When Hf4CN3 in Pm-3m is calculated with DFT (r2SCAN), the superconducting gap is 0.84 meV, the gap spread is 51 %, the London penetration depth is 34 nm, the coherence length is 150 nm, the Sommerfeld coefficient with phonon enhancement is 8.1 mJ/(K² mol of formula units) and the states of both spins at Fermi level is 0.26 per eV per atom. We ran r2SCAN+U on betaII-Li<sub>2</sub>MnSiO<sub>4</sub> (remark: without LO-TO splitting) and found that its highest zone-center phonon frequency is 923 cm-1. When NiO in Fm-3m (at 600 K) is calculated with r2SCAN+U, the lattice thermal conductivity is 17 W/(m K), the isotopically pure lattice thermal conductivity is 18 W/(m K), the lattice thermal conductivity in 100 nm grains is 10 W/(m K), the lattice thermal diffusivity is 4.0 mm²/s, the isochoric heat capacity is 4.28 MJ/(m³ K) and the heat capacity weighted anharmonic linewidth percent of frequency is 3.3. We ran r2SCAN+U on Rb<sub>2</sub>NaMnF<sub>6</sub> in I4/mmm, tetragonal and found that its volume is 15 Å³/atom. Experiment gives it a volume of 15.15 Å³/atom (diffraction). When KZnB3O6 in P-1 is calculated with hybrid DFT (HSE06), the electronic permittivity is 2.40, the refractive index is 1.55, the birefringence is 0.122, the reflectance below the gap is 0.046 and the electronic polarisability is 10.3 Å³ per formula unit. We ran DFT (r2SCAN) on MnRhGe in P-62m, hexagonal (remark: has imaginary modes; without LO-TO splitting) and found that its highest zone-center phonon frequency is 280 cm-1. When TlHgO in C2/m (at 300 K) is calculated with r2SCAN+rVV10, the lattice thermal conductivity (a) is 2.7 W/(m K), the lattice thermal conductivity (b) is 1.4 W/(m K) and the lattice thermal conductivity (c) is 1.9 W/(m K). When BaPd<sub>2</sub>P<sub>4</sub> in I4/mmm, tetragonal is calculated with HSE06+SOC, the undoped Seebeck coefficient (300 K) is 24 μV/K, the undoped Seebeck coefficient (600 K) is 37 μV/K and the undoped Seebeck coefficient (900 K) is 37 μV/K. When Ca<sub>2</sub>PtN<sub>2</sub> in I4/mmm, tetragonal is calculated with DFT (r2SCAN), the rms displacement along one axis at 0 K (Ca) is 0.047 Å, the rms displacement along one axis at 0 K (Pt) is 0.032 Å and the rms displacement along one axis at 0 K (N) is 0.058 Å. We ran r2SCAN+rVV10 on Na<sub>4</sub>BaCl<sub>6</sub> in Cmcm, orthorhombic and found that its highest phonon frequency is 271 cm-1, its highest longitudinal phonon frequency at gamma is 271 cm-1, its mean phonon frequency is 144 cm-1, its Debye temperature of the mean phonon frequency is 276 K, its widest phonon gap is 0 cm-1 and its zero point energy is 26.8 meV/atom. When Li(H<sub>2</sub>SeO<sub>3</sub>)(HSeO<sub>3</sub>) in Pc, monoclinic is calculated with DFT (r2SCAN), the strongest Raman line is 804 cm-1, the strongest Raman line percent of area is 13, the strongest Raman line efficiency is 130 ×10⁻⁹ per cm per sr, the total Raman efficiency is 970 ×10⁻⁹ per cm per sr and the mean electronic permittivity is 2.97. We ran DFT (r2SCAN) on La<sub>2</sub>Ti<sub>2</sub>O<sub>7</sub> in P2<sub>1</sub>, monoclinic and found that its powder d is 5.56 pm/V, its largest d with pump and harmonic polarised alike is 10.0 pm/V and its Miller ratio is 0.077 pm/V. When Lu15ScO24 in C2 (at 600 K) is calculated with DFT (r2SCAN), the cubic forces at classical thermal displacements percent of harmonic is 20, the four phonon percent of heat carrying phonons scattering is 5 and the tunnelling percent of conductivity is 14. When Ba<sub>3</sub>InRuIrO<sub>9</sub> in P6<sub>3</sub>mc, hexagonal is calculated with DFT (r2SCAN), the rms displacement at 298 K (Ir, c) is 0.056 Å, the rms displacement at 298 K (Ir, perpendicular to c) is 0.058 Å, the rms displacement at 298 K (O, c) is 0.100 Å and the rms displacement at 298 K (O, perpendicular to c) is 0.103 Å. We ran r2SCAN+U on VSF<sub>3</sub> in P2<sub>1</sub>/c, monoclinic (at 300 K) and found that its cubic forces at classical thermal displacements percent of harmonic is 19, its four phonon percent of heat carrying phonons scattering is 16 and its tunnelling percent of conductivity is 24. We ran r2SCAN+SOC on InSbS3 in Pnma and found that its undoped conductivity over relaxation time (a, 900 K) is 0.00018 ×10¹⁸ per Ω m s, its undoped conductivity over relaxation time (b, 900 K) is 0.0011 ×10¹⁸ per Ω m s and its undoped conductivity over relaxation time (c, 900 K) is 0.00033 ×10¹⁸ per Ω m s.